CaZn2P2 (P-3m1, No. 164) (on the r2SCAN structure) was studied in G0W0 from r2SCAN, plus r2SCAN's shift by spin-orbit coupling, where its computed band gap equals 1.8 eV.
Within DD-r2SCANH with spin-orbit coupling, marcasite-type OsP2 (on the r2SCAN structure) is found to have a computed band gap of 1.2 eV. When it is measured, the band gap is 1.13 eV (powder, 298 K, diffuse reflectance).